First-principles data

ZrK2P2 in Ibam was studied in r²SCAN+rVV10, where its average volume per atom equals 31.6 Å³/atom.
SbAsBr6 in P31c was studied in r²SCAN+D3, where its average volume per atom equals 35.2 Å³/atom.
Within r²SCAN, Mo3MgN4 in R-3m is found to have an average volume per atom of 9.8 Å³/atom.
1T-NbTe2 was studied in r²SCAN+rVV10, where its average volume per atom equals 27.2 Å³/atom. In experiments on NbTe2 (C2/m), the volume is 26.20 Å³/atom (diffraction).
Within r²SCAN+rVV10, CsI(IO3) in P-1 is found to have an average volume per atom of 26.0 Å³/atom.
GaNb5Sb2 in I4/mcm was studied in r²SCAN, where its average volume per atom equals 18.3 Å³/atom.
AgSb2Se3Br in P2_1/m was studied in r²SCAN, where its average volume per atom equals 28.5 Å³/atom.
BeIrSi in P4/nmm was studied in r²SCAN, where its average volume per atom equals 12.2 Å³/atom.